Crystal  Space group  Case  measured  Theory  Remark  top zone-centre optical mode [cm⁻¹]
H2O2Zn  -  ultrathin sheet, biaxial in-plane strain ε = +2%  -  PET-OMat-S (machine-learned potential)  without LO-TO splitting  3780
BaPbTi2O6  P4/mmm  at 5 GPa  -  GGA-PBEsol  without LO-TO splitting  717
In2AlAs2Sb  P3m1  -0.8% biaxial strain in the (0001) plane  -  r²SCAN  without LO-TO splitting  351
Se2SnZn  #156  -  -  PET-OMat-S (machine-learned potential)  without LO-TO splitting  213
BiO4V  #65  -  BiO4V (monoclinic fergusonite-type (scheelite-derived), C2/c): highest zone-centre phonon 830 cm⁻¹ (single crystal, 300 K, Raman spectroscopy)  MACE-MPA-0 (machine-learned potential)  doubtful: it relaxed to a cell whose proportions differ from the given one's by over 8%; without LO-TO splitting  534
C3Ge5  #215  -  -  GFN1-xTB (tight binding)  without LO-TO splitting  513
Li2TaNbO6  R-3  -  -  MACE-MPA-0 (machine-learned potential)  without LO-TO splitting  883
ordered W0.75Mo0.25O3  #123  -  -  SevenNet-0 (machine-learned potential)  without LO-TO splitting  953
GeO6PbSi  #3  -  -  SevenNet-l3i5 (machine-learned potential)  without LO-TO splitting  1049
ordered In0.5Ga0.5S  #160  -  -  PBE+D3(BJ)  without LO-TO splitting  328
ordered In0.5Al0.5Sb  #156  -0.5% equibiaxial strain in (0001)  -  GGA-PBEsol  without LO-TO splitting  306
B11 CuTi  -  at 8 GPa  -  PET-OMAD-S (machine-learned potential)  without LO-TO splitting  327
O4SiTi  #216  under +3.6% shear between [110] and [001]  -  rigid-ion Morse (force field)  without LO-TO splitting  1060
TiO2  P42/mnm  on the lattice of SnO2  unstrained TiO2 (rutile, P42/mnm): highest zone-centre phonon 826 cm⁻¹ (B2g, highest Raman-active mode)  PET-OMat-S (machine-learned potential)  without LO-TO splitting  602
BaNb2O11P2  #166  -  -  PET-OMat-S+D3(BJ) (machine-learned potential)  without LO-TO splitting  1136
MgPbSeTe  #160  cell parameters taken from PbCdSeTe  -  PET-OMat-S (machine-learned potential)  without LO-TO splitting  176
CaMnZn  #129  -  -  PET-OMat-S (machine-learned potential)  without LO-TO splitting  193
ordered MgS0.8Se0.2  #160  -  -  PET-MAD-S 1.6 (machine-learned potential)  without LO-TO splitting  408
CuRh  #187  -  -  GGA-PBE  without LO-TO splitting  244
AlB4Nb  #47  -  -  GGA-PBE  without LO-TO splitting  949
KMgSb  P4/nmm  -4.5% biaxial strain in the (110) plane  -  DFT-LDA  without LO-TO splitting  282
alpha-Si3N4  P31c  -  highest zone-centre phonon 1034 cm⁻¹ (powder, Raman spectroscopy at room temperature)  GGA-PBE  without LO-TO splitting  998
BaMnWSiO6  F-43m  -  -  CHGNet 0.3.0 (machine-learned potential)  without LO-TO splitting  825
CrHfN2  #187  cell parameters taken from HfTiN2  -  SevenNet-l3i5 (machine-learned potential)  without LO-TO splitting  635